According to HSE06 hybrid DFT, TiPt2Al (Fm-3m, no. 225) has a formation energy of -1.08 eV per atom.
According to DFT (PBEsol), Ta2W3Mn (R-3m, no. 166) has a net spin moment of 0.19 μB/atom.
At the r2SCAN+D3(BJ) level, ordered Ge0.5Sn0.5SSe (Cm, no. 8) shows a cell length a of 13.64 Å, a cell parameter along the b axis of 3.631 Å, a c-axis length of 6.281 Å, a mass density of 4.971 g/cm^3, an average nearest-neighbor distance ⟨dNN⟩ of 2.497 Å and an average distance between Ge and its 6 nearest neighbours of 2.512 Å.
According to GFN1-xTB (tight binding), B2Ga2Al3As7 (R3m, no. 160) has a mean atomic volume of 19.9 Å^3/atom.
At the HISS level, Sn2CSi5 (P-42m, no. 111) shows a wavenumber of the lowest-lying optical phonon at the Brillouin zone centre (negative if imaginary) of 97.95 1/cm.
At the SCAN+rVV10 level, Fr2CuAgTiS4 (C222, no. 21) (ε_[010] = +2%, uniaxial) shows an E_strained − E_unstrained of 1.214 meV per atom and a σ (uniaxial, tension positive) of 0.825 GPa.
At the AM05 level, ZnSnSb2 (R3m, no. 160) (remark: doubtful: it includes the strain energy of another functional's geometry) shows a formation energy of 0.00 eV per atom.
At the DFT (PBEsol) level, 3C-SiC (ε_biax = +3% in the (111) plane) shows an E_strained − E_unstrained of 32.10 meV per atom and an average in-plane stress (σxx + σyy)/2 (tensile > 0) of 15.63 GPa.
According to MS1, Sc3Pt2Ga (P4/mmm, no. 123) has a mean atomic volume of 18.1 Å^3/atom.
According to PET-OMAD-S+D3(BJ) (machine-learned potential), AgIn3Sb2Te2 (P-4m2, no. 115) (ε_biax = +1% in the (001) plane) (remark: without LO-TO splitting) has an ω_max(Γ) of 184 1/cm.
According to PBEsol+SOC, CoNiZn2 (P4/mmm, no. 123) has a net spin moment of 0.24 μB/atom.
According to DFT-LDA, RuPt4 (I4/m, no. 87) has a mean density of states in a window of roughly ±0.2 eV centred on EF of 1.384 states/eV per atom.
According to vdW-DF2, NaCdIrH6 (F-43m) (remark: without LO-TO splitting) has an ω_max(Γ) of 2031 1/cm.
According to HSE06+D3, SiBr3 (R-3, no. 148) (4 GPa) has a wavenumber of the lowest-lying optical phonon at the Brillouin zone centre (negative if imaginary) of 40.33 1/cm.
At the HSE06 hybrid DFT level, Mo6B2Ge (P312) shows a theoretical energy band gap of 0.00 eV.
At the DFT (PBEsol) level, MgYCu4 (F-43m) shows a mean density of states in a window of roughly ±0.2 eV centred on EF of 0.457 states/eV per atom.
At the DFT (PBEsol) level, Ti2CuPd5 (I4/mmm) (-3.6% biaxial strain in the (001) plane) (remark: without LO-TO splitting) shows an ω_max(Γ) of 271 1/cm.
At the TM level, CuO (P4_2/mmc, no. 131) (ε_[100] = -2.4%, uniaxial) shows a mean atomic volume of 10.7 Å^3/atom. In experiments on unstrained CuO (C2/c), the volume is 10.13 Å³/atom (diffraction).
According to HSE06 hybrid DFT, BaIr2Ni (R3m, no. 160) has a formation energy of -0.09 eV per atom.
According to HSE06 hybrid DFT, Ag2BiGaSe4 (I-4, no. 82) (remark: without LO-TO splitting) has an ω_max(Γ) of 224 1/cm.
According to SCAN+rVV10, TaRu3 (I4/mmm) (on the lattice of WRu3) has a theoretical energy band gap of 0.00 eV.
According to DFT (PBEsol), ordered SrLaAgSe0.5S2.5 (Cm, no. 8) has a bulk elastic modulus of 53 GPa.
According to HSE06 hybrid DFT, CaBiAsO6 (P312) has a theoretical minimum direct energy gap of 3.423 eV and a hole effective mass mh* harmonically averaged over directions of 4.493 m₀.
At the GFN1-xTB (tight binding) level, ordered Ga0.6Al0.4P0.2As0.8 (R3m, no. 160) shows a Voigt–Reuss–Hill shear modulus of 30.95 GPa, a VRH-averaged elastic modulus E of 79.73 GPa, a single-crystal elastic constant C11 of 110.4 GPa, a single-crystal elastic constant C12 of 42.45 GPa, a single-crystal elastic constant C13 of 35.68 GPa and a single-crystal elastic constant C33 of 116.4 GPa.